Task: estimate the GW (G₀W₀@r²SCAN) result for SiSn in F-43m (-0.75% biaxial strain in the (111) plane).
Answer: computed direct gap E_g,dir 1.453 eV

Q: What does HSE06+D3 give for tetragonal xenon(II) fluoride in I4/mmm (at 8 GPa)?
A: The computed direct gap E_g,dir is 3.736 eV.

Q: What does PBEsol+D3 give for trigonal Mg3Cd3S4Se2 in P3m1 (+1.5% biaxial strain in the (0001) plane)?
A: The computed direct gap E_g,dir is 1.462 eV.

Q: What does evGW@r²SCAN give for monoclinic ordered GeSe0.75Te0.25 in Pm?
A: The computed direct gap E_g,dir is 1.282 eV.

Task: estimate the CAM-B3LYP result for monoclinic SrTiN2O8 in C2/c (-3.6% biaxial strain in the (100) plane).
Answer: computed direct gap E_g,dir 7.050 eV

Task: estimate the HSE06 result for monoclinic Cd3BeS2Te2 in Pm (+0.75% biaxial strain in the (001) plane).
Answer: computed direct gap E_g,dir 1.286 eV, hole effective mass (harmonic mean over directions) 0.314 m0, strain energy per atom 0.714 meV atom⁻¹ and ⟨σ_∥⟩ (tension positive) 0.700 GPa

Measurements on In0.4Ga0.6P (alloy, F-43m) find an optical gap of 1.85 eV (continuous film 3-3.5 nm thick on GaP(111), ion-implanted and annealed, light absorption edge extrapolation).
Task: estimate the HSE06 result for orthorhombic ordered In0.4Ga0.6P in Imm2 (-0.8% biaxial strain in the (100) plane).
Answer: computed direct gap E_g,dir 2.044 eV, hole effective mass (harmonic mean over directions) 0.222 m0, strain energy per atom 1.542 meV atom⁻¹ and ⟨σ_∥⟩ (tension positive) -1.390 GPa

Q: What does HSE06 give for cubic barium aluminum niobate in Fm-3m (+2% biaxial strain in the (111) plane)?
A: The computed direct gap E_g,dir is 4.430 eV, the strain energy per atom is 11.51 meV atom⁻¹ and the ⟨σ_∥⟩ (tension positive) is 7.518 GPa.

Q: What does RS-DDH give for monoclinic monogermane in C2/c?
A: The computed direct gap E_g,dir is 3.058 eV and the median of the optical transition energies is 6.798 eV.

Task: estimate the r²SCAN+rVV10 result for cubic silver tetracyanoborate in P-43m (+1.6% biaxial strain in the (001) plane, other dimensions held).
Answer: computed direct gap E_g,dir 4.762 eV

Task: estimate the HSE12s result for In2Sc3AlN6 in Pm.
Answer: computed direct gap E_g,dir 2.856 eV and hole effective mass (harmonic mean over directions) 0.434 m0

Q: What does HSE06 give for HgZn4S2Te3 in Cm (-2.25% biaxial strain in the (001) plane)?
A: The computed direct gap E_g,dir is 1.464 eV, the strain energy per atom is 7.577 meV atom⁻¹ and the ⟨σ_∥⟩ (tension positive) is -1.986 GPa.

Q: What does DD-RSH-CAM give for rhombohedral CsBrF2 in R-3m?
A: The computed direct gap E_g,dir is 8.202 eV.

Experiment gives unstrained SiO2 (P42/mnm) an optical gap of 8.75 eV (single crystal, 290 K, optical absorption threshold).
Task: estimate the PBEsol result for orthorhombic tridymite (SiO2) in C2221 (+2% uniaxial strain along [100], other dimensions held).
Answer: computed direct gap E_g,dir 5.577 eV

Task: estimate the HSE06 result for rhombohedral MgZnPbCrO6 in R3.
Answer: computed direct gap E_g,dir 1.383 eV

Q: What does HSE06 give for TiSn2S6 in P-31m?
A: The computed direct gap E_g,dir is 1.166 eV.